Calculated properties

- (10-10)-oriented hcp aluminum surface (space group No. 194), 4.9 Å thick: WC (remark: doubtful: it includes the strain energy of another functional's geometry) surface energy 0.86 J/m²; vs expt.: Al (fcc, Fm-3m): mean surface energy = 1.169 J/m² (polycrystal, ultrasonic measurement)
- Na$_{2}$ReI$_{6}$ (space group No. 148): DFT-LDA (remark: doubtful: it includes the strain energy of another functional's geometry) formation energy -0.81 eV per atom
- HfTa$_{2}$Mo$_{3}$C$_{6}$ (space group No. 6): DFT (PBEsol) volume 10.8 Å³ per atom
- SnPtS$_{4}$ (space group No. 12), two-dimensional structure, N = 3 layers: rSCAN ionization energy 6.34 eV
- marcasite ruthenium diphosphide: DFT (PBEsol) volume 14.3 Å³ per atom; vs expt.: volume = 14.42 Å³/atom (diffraction)
- Al4P3As (space group R3m), Se substituting for P (site 2 of 3), 1 in 12: DFT (PBE) lattice constant a 3.944 Å, lattice constant c 38.45 Å, mean distance from the doped site to its 4 nearest neighbours 2.551 Å, change in volume per atom 0.369 %
- SnBiSbTe$_{4}$ (space group No. 160), two-dimensional structure, 1-layer slab: rev-vdW-DF2 formation energy -0.16 eV per atom
- HfTi (space group C2/m): DFT (PBE) density of states within about 0.4 eV of the Fermi level 1.137 states/eV per atom
- cuprostibite (dicopper antimonide): DFT (PBEsol) theoretical band gap 0.00 eV; vs expt.: band gap = 0 eV (a metal, no gap)
- ScBi$_{2}$SbTe$_{6}$ (space group No. 8), two-dimensional structure, 1-layer slab: hybrid DFT (HSE06) (remark: doubtful) electron affinity 3.82 eV
- Co$_{3}$Pd (space group No. 47): DFT (PBEsol) volume 11.7 Å³ per atom
- (010)-oriented GeSi$_{2}$N$_{4}$ surface (space group No. 11), 7.5 Å thick: HSE06@PBE ionization energy 6.71 eV
- GaAl$_{3}$N$_{4}$ (space group No. 156): DFT (PBE) lattice constant a 3.150 Å, lattice constant c 10.16 Å, density 3.931 g/cm³, mean distance to the nearest neighbour 1.914 Å, shortest distance between two atoms 1.909 Å
- MoPBr (space group R3m), sheet, 1 layer: DFT-LDA (remark: doubtful: it includes the strain energy of another functional's geometry) formation energy -0.29 eV per atom
- GeHfO4 (space group P63mc), Ga substituting for Ge, 1 in 6: DFT (PBE) net spin moment of the cell 1.001 μB, largest spin moment on one atom 0.138 μB
- K3SbS4 (space group I-43m), (001) surface, 7.7 Å film: DFT (PBEsol) electron affinity 3.59 eV
- MgCdSSe (space group P3m1): SevenNet-0 (machine-learned potential) volume 26.5 Å³ per atom
- TiPtS$_{2}$Se$_{2}$ (space group No. 164), Sb substitutional on Pt, 1 of 4 replaced: rev-vdW-DF2 lattice constant a 3.564 Å, lattice constant c 11.15 Å, mean distance from the doped site to its 6 nearest neighbours 2.565 Å, change in volume per atom 2.172 %
- TaNbC2 (space group R-3m), neutral Nb vacancy, 28-atom cell, from the pure elements: DFT (PBEsol) formation energy 4.47 eV
- TiW$_{3}$Al$_{2}$C$_{2}$ (space group No. 156): DFT (PBEsol) lattice constant a 2.991 Å, lattice constant c 13.53 Å, density 10.74 g/cm³, mean distance to the nearest neighbour 2.265 Å, shortest distance between two atoms 2.075 Å
- (11-20)-oriented hexagonal perovskite cesium magnesium chloride surface, 11.2 Å thick: DFT (PBE) electron affinity 2.19 eV
- (100)-oriented GeSiO$_{4}$ surface (space group No. 113), 6.5 Å thick: DFT (PBEsol) surface energy 1.16 J/m²
- (11-20)-oriented TaWC surface (space group No. 156), 7.7 Å thick: PET-MAD-S 1.6 (machine-learned potential) surface energy 3.81 J/m²
- hafnium silicate (space group No. 65), Ag substitutional on Si, 1 of 4 replaced: DFT (PBEsol) substitution energy 8.29 eV
- BiRuO3 (space group R3c): SevenNet-l3i5 (machine-learned potential) elastic constant C44 54.86 GPa, Poisson's ratio (Hill average) 0.369
- BaCd2P2 (space group P-3m1), (10-11) surface, 10.3 Å film: SevenNet-0 (machine-learned potential) surface energy 0.32 J/m²
- (0001)-oriented alpha-quartz germania surface, 9.4 Å thick: HSE06@PBE theoretical band gap 4.90 eV; vs expt.: bulk GeO2 (hexagonal, quartz type, P3121): band gap = 6.6 eV
- (0001)-oriented hexagonal close-packed iridium surface, 15.6 Å thick: DFT (PBE) mean distance to the nearest neighbour 2.706 Å, distance between the film's outermost nuclei 13.21 Å, shortest distance between two atoms 2.695 Å
- fcc silver: revPBE (remark: doubtful) density of states within about 0.2 eV of the Fermi level 0.254 states/eV per atom
- SnGe3 (space group P3m1), neutral Sn-on-Ge antisite (site 2 of 6), 32-atom cell, Ge-rich: DFT (PBE) formation energy -0.17 eV
- Mn$_{3}$Au$_{3}$Sn$_{2}$ (space group No. 38): DFT (PBE) density of states within about 0.4 eV of the Fermi level 0.684 states/eV per atom, spin polarisation near the Fermi level -44.36 %, largest spin moment on one atom 3.602 μB
- Se$_{3}$S$_{5}$ (space group No. 8): PBEsol+D3 theoretical band gap 0.00 eV